Computed values

Crystal & Symmetry & System & Method & Remark & Result & observed \\
\hline
Al3P2As & P-4m2 & at 4 GPa & DFT (PBEsol) & - & cell volume per atom 20 Å3/atom & - \\
WPtAgAl & #216 & - & TM & - & DOS near E$_{F}$ (about ±0.2 eV) 1.196 states/eV per atom; Fermi velocity averaged over the Fermi surface 1.900 10⁵ m/s & - \\
Hf4SeS & P-6m2 & - & SOGGA & - & cell volume per atom 19 Å3/atom & - \\
full-Heusler ScPd$_{2}$Sn & - & - & DFT (r2SCAN) & - & DOS near E$_{F}$ (about ±0.2 eV) 0.448 states/eV per atom; Fermi velocity averaged over the Fermi surface 5.339 10⁵ m/s; direction-averaged ω$_{p}$ 4.534 eV; direction-averaged resistivity scaling figure of merit (ρ$_{0λ}$) 13.92 10⁻¹⁶ Ω m² & - \\
BaCo$_{2}$F$_{6}$ & #162 & - & DFT (r2SCAN) & - & magnetic moment per atom 0.7 μ_B/atom & - \\
HfRuNiAl & #216 & - & optB86b-vdW & - & cell volume per atom 15 Å3/atom & - \\
B11 TiAg & - & - & DFT (r2SCAN) & - & electron-phonon resistivity at 300 K 10 uOhm cm & - \\
CaZrO$_{3}$ & #148 & - & DFT (LDA) & - & cell volume per atom 13 Å3/atom & CaZrO3 (Pm-3m): volume = 12.99 Å³/atom (diffraction) \\
Hf$_{3}$NbC$_{2}$N$_{2}$ & #187 & at the lattice parameters of Hf$_{3}$ZrC$_{2}$N$_{2}$ & SG4 & - & DOS near E$_{F}$ (about ±0.2 eV) 0.241 states/eV per atom & - \\
KS$_{8}$ & #139 & - & MACE-MPA-0 (machine-learned potential) & - & formation energy -0.2 eV/atom & - \\
Li$_{4}$CaSb$_{2}$ & #166 & - & DFT (PBEsol) & without LO-TO splitting & highest phonon wavenumber at q = 0 (without LO–TO splitting) 405 cm-1 & - \\
Au$_{4}$Cu$_{2}$Ga & #139 & - & DFT (PBEsol) & - & DOS near E$_{F}$ (about ±0.2 eV) 0.300 states/eV per atom & - \\
NiB$_{2}$ & #194 & - & rVV10 & - & cell volume per atom 8 Å3/atom & - \\
MgSc$_{2}$O$_{4}$ & #63 & - & DFT (PBEsol) & doubtful & hole conductivity effective mass (directional harmonic mean) 1.047 m_e & - \\
SrBiPO$_{6}$ & #149 & - & DFT (r2SCAN) & - & static relative permittivity 12 & - \\
CuAgCl$_{2}$ & #115 & - & DFT (r2SCAN) & - & calculated bandgap energy 0.6 eV & - \\
Zr$_{2}$Ag$_{3}$ & #129 & +2% (100) biaxial strain, out-of-plane dimension fixed & mBEEF & - & calculated bandgap energy 0.0 eV & - \\
PbAlBHfSe$_{6}$ & #146 & - & DFT (LDA) & - & average electron effective mass 0.29 m_e & - \\
CoPd$_{5}$ & #189 & +2.25% (10$\bar{1}$0) biaxial strain, out-of-plane dimension fixed & PET-OMat-S (machine-learned potential) & - & E$_{strain}$ 15.85 meV/atom; average in-plane stress (σ$_{xx}$ + σ$_{yy}$)/2 (tensile > 0) 7.210 GPa & - \\
SrCoAl$_{6}$ & #123 & - & PET-OMat-S (machine-learned potential) & - & softest optical mode frequency at q = 0 (negative if unstable) 77.84 cm-1 & - \\
cubic K$_{2}$SiH$_{6}$ & - & - & DFT (PBEsol) & - & cell volume per atom 12 Å3/atom & - \\
MgScGa & #194 & - & PET-OMat-S (machine-learned potential) & - & second-order elastic constant C$_{44}$ 33.66 GPa; ν$_{H}$ 0.249; isotropic aggregate V$_{P}$ 5.500 km/s; polycrystalline transverse sound velocity 3.181 km/s; Debye characteristic temperature from elastic data 390.1 K & - \\
Cs2Rb2AuI2Br & Cmmm & - & DFT (r2SCAN) & - & cell volume per atom 51 Å3/atom & - \\
Sr2LuSbO6 & C2/m & - & r2SCAN+D3(BJ)-ATM & doubtful: it includes the strain energy of another functional's geometry & formation energy -3.0 eV/atom & - \\